PBEsol run on CoNi3GeSi3 (Pm, No. 6), at 3 GPa finished: mean atomic volume = 11.8 Å^3/atom
PBE run on SnGe3 (I-42d) finished: mean atomic volume = 26.8 Å^3/atom
PBE+U run on NaLi2VO4 (Pmn2_1, No. 31) finished: mean atomic volume = 12.2 Å^3/atom
PBEsol run on Ba3ZrTi2Se9 (P4mm, No. 99), -1.2% biaxial strain in the (100) plane finished: mean atomic volume = 25.7 Å^3/atom
PBEsol run on 4H-Ag (P63/mmc) finished: mean atomic volume = 16.7 Å^3/atom [measured: volume = 18.04 Å³/atom (diffraction)]
PET-OMAD-S (machine-learned potential) run on SnSi5 (P3m1, No. 156), +1.2% biaxial strain in the (0001) plane finished: mean atomic volume = 22.5 Å^3/atom
PBE+D3(BJ) run on W2MoReTe8 (Pm, No. 6), -0.8% biaxial strain in the (001) plane finished: mean atomic volume = 24.5 Å^3/atom
LDA run on Sn4Ge3Si5 (Cm, No. 8), -1% biaxial strain in the (010) plane finished: mean atomic volume = 26.2 Å^3/atom
r2SCAN run on TaSbO5 (I4mm), at 2 GPa finished: mean atomic volume = 18.2 Å^3/atom
PBEsol run on hexagonal LiO (P63/mmc), +0.8% uniaxial strain along [11-20] finished: mean atomic volume = 8.2 Å^3/atom [measured: unstrained LiO (P63/mmc): volume = 8.37 Å³/atom (diffraction)]
PBE run on ZrOSe (P-4m2, No. 115) (remark: doubtful: it relaxed to a cell whose proportions differ from the given one's by over 8%) finished: mean atomic volume = 23.4 Å^3/atom
PBE+U run on ordered Hf0.5Zr0.25Ti0.25Se2 (I-4, No. 82) finished: mean atomic volume = 24.4 Å^3/atom
PET-MAD-S 1.6+D3(BJ) (machine-learned potential) run on ordered In0.5Ga0.5S (P6_3mc, No. 186), +1.5% biaxial strain in the (0001) plane finished: mean atomic volume = 24.3 Å^3/atom
PBE run on NiAs-type IrSn finished: mean atomic volume = 19.8 Å^3/atom [measured: volume = 19.05 Å³/atom (diffraction)]
PBEsol run on Ta2NbN3 (P-6, No. 174) finished: mean atomic volume = 11.2 Å^3/atom
PBEsol run on In2PN (P-4m2, No. 115) finished: mean atomic volume = 19.9 Å^3/atom
RPBE run on SnCSi6 (P-42m, No. 111), +0.75% uniaxial strain along [001] finished: mean atomic volume = 19.4 Å^3/atom
AM05 run on Ag3Al (Fm-3m) finished: mean atomic volume = 16.4 Å^3/atom
PET-MAD-S 1.6 (machine-learned potential) run on Pd2AuLi (Fm-3m) finished: mean atomic volume = 15.2 Å^3/atom
MACE-MPA-0 (machine-learned potential) run on dimanganese arsenide (P4/nmm, No. 129), -1.2% uniaxial strain along [110] finished: mean atomic volume = 13.8 Å^3/atom [measured: unstrained Mn2As (P4/nmm): volume = 14.86 Å³/atom (diffraction)]
RPBE run on ordered Ba0.5Sr0.5TiO3 (P4/mmm, No. 123), -1.2% uniaxial strain along [100] finished: mean atomic volume = 12.8 Å^3/atom
GFN1-xTB (tight binding) run on Ge3C (P3m1) finished: mean atomic volume = 19.4 Å^3/atom
PBEsol run on HfTi2V3N6 (C2/m), +1% uniaxial strain along [001] finished: mean atomic volume = 9.3 Å^3/atom
SevenNet-0 (machine-learned potential) run on GePbCSn (P3m1, No. 156) finished: mean atomic volume = 22.5 Å^3/atom